Simulation summary

Crystal	Space group	System	experimental value	Theory	Remark	Result
SnSi3	P-4m2	-	-	SevenNet-0 (machine-learned potential)	-	average volume per atom 23 Å3/atom
Cr2PdTe6	P-31m	+0.5% uniaxial strain along [11-20]	-	r²SCAN+rVV10	-	N(E) within ~0.2 eV of E_F 0.381 states/eV per atom; spin polarization ratio near the Fermi energy 20.82 %; maximum spin magnetic moment on a single atom 3.107 μ_B; energy difference ΔE with respect to the unstrained lattice 0.068 meV per atom; tension-positive uniaxial stress 0.229 GPa
B1 CdTe	-	+1.5% biaxial strain in the (110) plane	unstrained CdTe (F-43m): volume = 34.01 Å³/atom (diffraction)	DFT-PBEsol	-	average volume per atom 27 Å3/atom
LaPt2Ge2	I4/mmm	-	a = 4.412, c = 9.923 Å (CeAl2Ga2 type)	DFT-PBEsol	-	ρ_calc 11.69 g/cm³; average distance from each atom to its closest neighbor 2.680 Å; length of lattice vector a 4.357 Å; c lattice constant 10.10 Å; average La-site bond length (16 nearest neighbors) 3.332 Å
Cs2HfCl4Br2	C2/m	-	-	rSCAN	-	computed direct gap E_g,dir 4.244 eV
MgSnH6	P312	-	-	DFT-PBEsol	doubtful	direction-averaged hole mass m_h (harmonic mean) 0.792 m₀
MoNbGe2	P-6m2	at 5 GPa	-	DFT-PBEsol	-	N(E) within ~0.2 eV of E_F 1.290 states/eV per atom; mean magnitude of the group velocity on the Fermi surface 2.682 10⁵ m/s
Pd6Cu2B	Fm-3m	+3% biaxial strain in the (001) plane, other dimensions held	-	DFT (r2SCAN)	-	R at 589 nm 61.22 %; optical constant n at 589 nm 2.172; imaginary refractive index (589 nm) 3.513; optical constant n at 193 nm 1.468; imaginary refractive index (193 nm) 1.476
Hf2Si	I4/mcm	-	-	WC	-	N(E) within ~0.2 eV of E_F 0.416 states/eV per atom
La4MoSbSe2	P2/m	-	-	DFT-PBEsol	-	average Mo-site bond length (6 nearest neighbors) 2.981 Å
CrRh2Ge	I4/mmm	-	-	rSCAN	-	maximum spin magnetic moment on a single atom 2.689 μ_B
TiCrNb16	C2/m	-	-	DFT (r2SCAN)	-	N(E) within ~0.4 eV of E_F 1.341 states/eV per atom
CdO	Fm-3m	+2.25% uniaxial strain along [001]	-	DFT (LDA)	-	wavenumber of the lowest-lying optical phonon at the Brillouin zone centre (negative if imaginary) 202.1 cm^-1
Mn3Pt	P-4m2	-0.8% uniaxial strain along [100]	-	DFT (r2SCAN)	-	magnetization M 0.0 μ_B/atom
Ga2B4N3As3	Amm2	-	-	r²SCAN+D3(BJ)	-	average volume per atom 15 Å3/atom
C18H10Cl2O2S2	P-1	-3.6% uniaxial strain along [100], other dimensions held	unstrained C18H10Cl2O2S2 (P-1): optical gap = 2.08 eV (295 K, optical spectroscopy)	DFT (LDA)	-	computed direct gap E_g,dir 1.194 eV
Sr2SnP2	Immm	-	-	DFT-PBEsol	-	N(E) within ~0.2 eV of E_F 0.332 states/eV per atom
PdNb2Te6	C2/m	-4.5% uniaxial strain along [010]	-	hybrid DFT (HSE06)	-	N(E) within ~0.2 eV of E_F 0.155 states/eV per atom
SbNiF6	R-3	at 3 GPa	-	hybrid DFT (HSE06)	-	maximum spin magnetic moment on a single atom 1.739 μ_B
Mg6MnAs2	P-62m	P-62m order with 42% unlike pairs	-	mBEEF	not the ground state; doubtful: it includes the strain energy of another functional's geometry	E_form -0.2 eV per atom
Pb3Si3N8	P-6	+1.6% biaxial strain in the (0001) plane	-	hybrid DFT (HSE06)	-	length of lattice vector a 8.478 Å; c lattice constant 3.176 Å; ρ_calc 6.870 g/cm³; average distance from each atom to its closest neighbor 1.848 Å; shortest center-to-vertex distance in the Pb coordination polyhedron 2.075 Å; distance from lead to the furthest atom in its first coordination sphere 2.200 Å
CaRhFeP2	I-4m2	-	-	MACE-MPA-0 (machine-learned potential)	-	E_form -0.9 eV per atom
LuSb2O4Cl	P4/mmm	-	-	revPBE0	-	computed electronic band gap 2.5 eV
BiInF6	P3	-	-	DFT (r2SCAN)	-	average volume per atom 16 Å3/atom